First-principles data

MgMnIn4Se7S (Cm, No. 8) was studied in DFT-PBEsol, where its mass density equals 5.367 g/cm^3, its average nearest-neighbour interatomic distance equals 2.602 Å, its a-axis length equals 13.53 Å, its lattice parameter b equals 7.957 Å, its unit cell dimension c equals 7.873 Å and its conventional unit-cell parameter β equals 124.9 °.
Within DFT (r2SCAN), neutral Rh_i in Rh2Al3 (P-3m1, No. 164) (30-atom cell) is found to have a maximum host-atom displacement of 0.160 Å.
Ca_Zn in ZnAl2O4 spinel (Fd-3m, No. 227) (1 in 8) was studied in MACE-MPA-0 (machine-learned potential), where its substitutional energy equals -2.26 eV.
Within hybrid DFT (HSE06), Sr4SbTe3 (Pm-3m) is found to have an average DOS within approximately ±0.4 eV of the Fermi level of 0.481 states/eV per atom.
A (0 0 1) slab of Pt5Ni4 (C2/m, No. 12) (22.7 Å film) was studied in MEAM (force field), where its surface energy γ equals 1.84 J m⁻².
Mg5ZrTa3 (Imm2, No. 44) was studied in HSEsol, where its average DOS within approximately ±0.4 eV of the Fermi level equals 0.420 states/eV per atom and its ΔH_mix relative to Mg5Zr4 (I4/mmm) and Mg5Ta4 (I4/mmm) equals 0.637 meV per atom.
L10 NiFe (P4/mmm) was studied in DFT (r2SCAN), where its a-axis length equals 2.512 Å and its unit cell dimension c equals 3.538 Å. As measured, NiFe (P4/mmm) has a = 2.533, c = 3.582 Å (tetrataenite, X-ray diffraction).
The (100) surface of Hf2ZrNbN4 (I-4m2) (9.0 Å film) was studied in PET-OMAD-S (machine-learned potential), where its surface energy γ equals 1.32 J m⁻².
Within DFT (r2SCAN), a (10-10) slab of Sr2MgNiIn6 (P-3m1, No. 164) (6.0 Å film) is found to have a calculated E_gap of 0.00 eV.
A (100) surface slab of LaAg2Zn2 (about 8 Å thick (on the ordered crystal's own axes), with Cu for the outermost Ag) was studied in hybrid DFT (HSE06), where its vacuum work function equals 3.36 eV.
Within mBEEF, a (0 1 0) slab of CoPTe (P21/c, No. 14) (14.4 Å film) is found to have a CBM depth below vacuum of 4.86 eV.
Within rVV10, VPt4S3Se7 (Cm, No. 8) is found to have an average DOS within approximately ±0.4 eV of the Fermi level of 0.333 states/eV per atom, a degree of spin polarisation around E_F of 49.42 % and a max. atomic spin moment m_s of 1.403 μB.
Within DFT (r2SCAN), the (110) surface of Hf3Fe2Cu (P4/mmm) (6.6 Å film) is found to have a vacuum work function of 4.21 eV.
Na3Cu3P2Se7S (P1, No. 1) was studied in PBEsol+D3, where its effective mass of electrons equals 0.22 m_e.
Within DFT (LDA), neutral Zr_Al in ZrTa2Al4 (I4/mmm, No. 139) (28-atom cell) is found to have an average DOS within approximately ±0.4 eV of the Fermi level of 0.538 states/eV per atom.
Within hybrid DFT (HSE06), a (0 1 0) slab of BeHgS2 (Pmn21, No. 31) (15.3 Å film) is found to have a calculated minimum direct band gap of 2.141 eV.
A (100) film of BaPt2Ga2 (about 9 Å thick, with In for the outermost Ga) was studied in DFT (r2SCAN), where its vacuum work function equals 3.35 eV.
Bi substituting for Sn (site 4 of 6) in Sn2GeSi (Pm) (1 in 12) was studied in DFT-PBEsol, where its substitutional energy equals 0.71 eV.
Neutral Sc_Pt (11-fold site) in ScPt5P (P4/mmm, No. 123) (28-atom cell) was studied in DFT (r2SCAN), where its maximum host-atom displacement equals 0.139 Å.
A (0 0 1) slab of Ag4Zn (C2/m, No. 12) (9.0 Å film) was studied in vdW-DF3-opt2 (remark: doubtful), where its average DOS within approximately ±0.2 eV of the Fermi level equals 0.299 states/eV per atom.
SrBiO3 (R-3, No. 148) was studied in DFT (r2SCAN), where its arithmetic mean of the Voigt and Reuss shear moduli equals 38.18 GPa, its Young's modulus (Voigt–Reuss–Hill average) equals 103.0 GPa, its single-crystal elastic constant C11 equals 209.1 GPa, its single-crystal elastic constant C12 equals 100.5 GPa, its single-crystal elastic constant C13 equals 68.87 GPa and its single-crystal elastic constant C33 equals 151.6 GPa.
A neutral Na vacancy (site 3 of 4) in Na4MgSi2Se6 (C2) (26-atom cell) was studied in DFT (LDA), where its calculated largest gap near E_F equals 2.561 eV and its calculated HOMO-LUMO gap equals 0.000 eV. When undoped Na4MgSi2Se6 (C2) is measured, the band gap is 2.85 eV (UV-vis-NIR diffuse reflectance).
Within DFT (LDA), neutral V_K in RbKAlF5 (Pmmm, No. 47) (32-atom cell) is found to have a calculated largest gap near E_F of 6.502 eV and a calculated HOMO-LUMO gap of 0.000 eV.
Within DFT-PBEsol, neutral V_Ba in Ba2Ir3AgSn4 (P-4m2, No. 115) (30-atom cell) is found to have an average DOS within approximately ±0.4 eV of the Fermi level of 0.671 states/eV per atom.
Ba2PtAuAl4 (Amm2, No. 38) was studied in hybrid DFT (HSE06), where its average DOS within approximately ±0.2 eV of the Fermi level equals 0.437 states/eV per atom.
Neutral V_Ga (site 5 of 5) in InGa5As3Sb3 (Pmm2, No. 25) (24-atom cell, from the pure elements) was studied in PET-OMAD-S (machine-learned potential), where its energy of formation equals 3.01 eV.
Neutral Sb_Pd (site 3 of 3) in La2Pd4Sb3As (P-4m2, No. 115) (30-atom cell, from the pure elements) was studied in DFT (r2SCAN), where its energy of formation equals 3.09 eV.
Within MACE-MPA-0 (machine-learned potential), Na substituting for Rh in CsCl-type RhIn (Pm-3m) (1 in 16) is found to have a substitutional energy of 1.44 eV.
Within hybrid DFT (HSE06), Mg substituting for Nb in NbO (Pm-3m) (1 in 12) is found to have a substitutional energy of 0.37 eV.
Neutral H_i in TlMnSbI6 (P312, No. 149) (27-atom cell, from the pure elements) was studied in hybrid DFT (HSE06) (remark: doubtful: it includes the strain energy of another functional's geometry), where its energy of formation equals 1.62 eV.
Within DFT (r2SCAN), SrFe2O6 (P-31m) is found to have a mean atomic volume of 12.4 A^3/atom.
Cd4ZnS5 (R3m, No. 160) was studied in DFT-PBEsol (remark: without LO-TO splitting), where its ω_max(Γ) equals 323 cm⁻¹.